Calculated properties

crystal, symmetry, system, method, result, experimental value
ordered ZnS₀.₆Te₀.₄, "I4̄m2, No. 119", -, r2SCAN meta-GGA, lattice constant a 4.042 Å; c lattice constant 28.04 Å; D_calc 4.917 g/cm^3; mean nearest-neighbour (NN) spacing 2.441 Å, -
GeAs2Te4, R-3m, -1.2% biaxial strain in the (0001) plane, r2SCAN+rVV10, lattice constant a 4.037 Å; c lattice constant 40.80 Å; D_calc 6.340 g/cm^3; mean nearest-neighbour (NN) spacing 2.858 Å; shortest center-to-vertex distance in the As coordination polyhedron 2.814 Å; maximum first-shell As–neighbour separation r_max 2.988 Å, "unstrained GeAs2Te4 (trigonal, R-3m): a = 4.083, c = 40.38 Å, density 6.26 g/cm³ (X-ray density)"
GeO, "Pca2₁, No. 29", -, r2SCAN+rVV10, lattice constant a 5.054 Å; cell parameter along the b axis 5.269 Å; c lattice constant 4.739 Å; D_calc 4.665 g/cm^3; mean nearest-neighbour (NN) spacing 1.918 Å; mean Ge–neighbor distance (3 nearest neighbors) 1.936 Å, -
AuInTe₂, "P1, No. 1", -, r2SCAN meta-GGA, lattice constant a 4.698 Å; cell parameter along the b axis 7.433 Å; c lattice constant 7.594 Å; D_calc 7.223 g/cm^3; mean nearest-neighbour (NN) spacing 2.689 Å; mean Te–neighbor distance (3 nearest neighbors) 2.783 Å, -
wurtzite BeTe, P63mc, +0.75% biaxial strain in the (11-20) plane, r2SCAN meta-GGA, lattice constant a 4.008 Å; c lattice constant 6.640 Å; D_calc 4.938 g/cm^3; mean nearest-neighbour (NN) spacing 2.454 Å; shortest center-to-vertex distance in the Te coordination polyhedron 2.454 Å; maximum first-shell Te–neighbour separation r_max 2.476 Å, unstrained BeTe (F-43m): density 5.09 g/cm³
MoSTe, R3m, -1% biaxial strain in the (0001) plane, r2SCAN+D3(BJ), lattice constant a 3.317 Å; c lattice constant 19.62 Å; D_calc 6.814 g/cm^3; mean nearest-neighbour (NN) spacing 2.512 Å; shortest center-to-vertex distance in the Mo coordination polyhedron 2.415 Å; maximum first-shell Mo–neighbour separation r_max 2.705 Å, -
3C-GaP, -, -, HSE06 hybrid DFT, lattice constant a 5.465 Å; D_calc 4.098 g/cm^3; mean nearest-neighbour (NN) spacing 2.366 Å; mean P–neighbor distance (4 nearest neighbors) 2.366 Å, "a = 5.45 Å (300 K), density 4130 kg/m³ (cubic -43m)"
LuScIn₂N₄, "I4/mmm, No. 139", under 8 GPa pressure, HSE06 hybrid DFT, lattice constant a 4.582 Å; c lattice constant 9.170 Å; D_calc 8.722 g/cm^3; mean nearest-neighbour (NN) spacing 2.268 Å; average distance from the Lu site to its 6 nearest neighbors 2.312 Å, -
V2Rh3, Immm, at 12 GPa, r2SCAN meta-GGA, lattice constant a 2.685 Å; cell parameter along the b axis 3.523 Å; c lattice constant 13.70 Å; D_calc 10.52 g/cm^3; mean nearest-neighbour (NN) spacing 2.552 Å, -
K₄CdAs₂, "R3̄m, No. 166", -, DFT (PBEsol), lattice constant a 5.737 Å; c lattice constant 27.64 Å; D_calc 2.647 g/cm^3; mean nearest-neighbour (NN) spacing 2.977 Å; average distance from As to the nearest atom 2.479 Å, "a = 5.797, c = 27.724 Å (diffraction structure determination)"
RhPtAl₂, "I4/mmm, No. 139", -, r2SCAN meta-GGA, lattice constant a 4.054 Å; c lattice constant 6.712 Å; D_calc 10.60 g/cm^3; mean nearest-neighbour (NN) spacing 2.631 Å; minimum pair distance r_min around Rh sites 2.631 Å, -
BaPt₃Ge₂, "P6/mmm, No. 191", -, r2SCAN meta-GGA, lattice constant a 6.025 Å; c lattice constant 3.766 Å; D_calc 12.17 g/cm^3; mean nearest-neighbour (NN) spacing 2.716 Å, -